compound & symmetry & case & experiment & theory & remark & calculated band gap [eV] \\
\hline
tetra-auricupride (CuAu) & - & +2% [100] uniaxial strain & - & HSE06 & - & 0.0 \\
InAl$_{3}$S$_{4}$Se$_{2}$ & Cm & - & - & HSE06 & - & 3.2 \\
MoW$_{4}$Ta & Pm & - & - & HSE12s+SOC & - & 0.0 \\
hexagonal close-packed Lu & - & - & band gap = 0 eV (a metal, no gap) & HSE06 & - & 0.0 \\
MgTe & Fm-3m & at 1 GPa & MgTe (phase not stated) at ambient pressure: band gap = 3.6 eV & MN12-SX & - & 1.7 \\
Mg$_{4}$TeSe$_{3}$ & P6$_{3}$mc & - & - & HSE06 & - & 3.4 \\
MgCaSeS & Amm2 & - & - & HSE06 & - & 3.6 \\
FeGa & Cmcm & - & - & r2SCAN & not the ground state & 0.0 \\
ZrHfLa$_{2}$O$_{7}$ & Cm & - & - & DD-PBE0 & - & 6.7 \\
Ga$_{2}$InSb$_{3}$ & I-4m2 & - & - & HSE06 & - & 0.4 \\
NbTe$_{2}$Cl$_{2}$ & C2/m & - & - & HSE06+D3(BJ) & - & 0.5 \\
Cu$_{2}$NaKSe$_{2}$ & P-3m1 & (0001) plane strained biaxially by -2% & - & LDA & - & 0.5 \\
SnRh$_{3}$ & I4/mmm & (100) plane strained biaxially by -3% & - & r2SCAN & - & 0.0 \\
Sr2Y2CuAgSe6 & Amm2 & - & - & r2SCAN0 & - & 3.0 \\
Ti3VMo2Ru2N4 & C2 & - & - & LDA & - & 0.0 \\
MoLiCs$_{2}$F$_{6}$ & Fm-3m & - & - & HSE06 & - & 4.5 \\
FeIr3 & P4/mmm & +0.75% biaxial strain in the (001) plane & - & PBEsol+SOC & - & 0.0 \\
Mg$_{5}$CuY & P4/mmm & - & - & HSE06 & - & 0.0 \\
Zr$_{2}$HfBa$_{3}$O$_{9}$ & P-3m1 & - & - & SCAN0 & - & 5.9 \\
Cu$_{2}$BeBrCl$_{3}$ & Cm & - & - & PBEsol & - & 2.1 \\
ZnCaPH & R-3m & - & - & WC & - & 0.5 \\
ScCsGeBr$_{6}$ & P312 & pressurized to 4 GPa & - & HSE06 & - & 3.2 \\
AlGa$_{3}$N$_{4}$ & P-43m & (001) plane strained biaxially by +2.4% & Al0.25Ga0.75N (alloy): optical gap = 4.2 eV (film, nanostructure, 10 K, approximate absorption edge, waveguide layer in GaN quantum dot heterostructure, photoluminescence excitation) & HSE06 & - & 3.3 \\
Mg2Cd2Zn2Se5S & C2 & - & - & HSE06 & - & 2.4 \\
33R-SiC & R3m & +3% biaxial strain in the (0001) plane & unstrained SiC (33R, R3m): band gap = 3.0 eV (4.2 K) & DD-RSH-CAM & doubtful: the result may have an error that comes from the set-up or the analysis & 3.9 \\
Mg$_{4}$Na$_{2}$Cs$_{2}$SbAs$_{3}$ & I4mm & (001) plane strained biaxially by -3.6% & - & B1WC & - & 1.5 \\
Cr$_{3}$Si & Pm-3n & - & band gap = 0 eV (A15, metallic, no gap) & HSE06 & - & 0.0 \\
AlGa$_{2}$BN$_{4}$ & P-42m & - & - & evGW@r2SCAN & - & 4.8 \\
monoclinic PbBaO$_{3}$ perovskite & - & at the lattice parameters of SrPbO$_{3}$ & - & WC & - & 1.1 \\
Ca2CdSe2F2 & P-4m2 & - & - & DD-r2SCANH & - & 3.8 \\
Zn$_{2}$K$_{2}$STe$_{2}$ & C2/m & - & - & evGW@r2SCAN & - & 3.3 \\
MoTiGe$_{2}$Si$_{2}$ & Amm2 & +2% [001] uniaxial strain & - & HSE06 & - & 0.0 \\